Simulation summary

* cubic Y2O3 (Ia-3, No. 206): DFT (r2SCAN) bulk elastic modulus 149 GPa; vs expt.: bulk modulus = 147 GPa (C-type cubic bixbyite, powder, high-pressure XRD)
* Ba2MnB6O12 (R-3): DFT (r2SCAN) bulk elastic modulus 66 GPa
* CdCN2 (R-3m, No. 166): DFT (r2SCAN) bulk elastic modulus 99 GPa
* KLa2NbO6 (C2/m, No. 12): DFT (r2SCAN) bulk elastic modulus 99 GPa
* SrAg3As2 (C2/m, No. 12): r2SCAN+rVV10 bulk elastic modulus 70 GPa
* BaY2MgO5 (Pnma): r2SCAN+rVV10 bulk elastic modulus 139 GPa
* MoPd (Pmma, No. 51): DFT (r2SCAN) bulk elastic modulus 247 GPa
* Tl2HgSnTe4 (I-42m, No. 121): r2SCAN+rVV10 bulk elastic modulus 27 GPa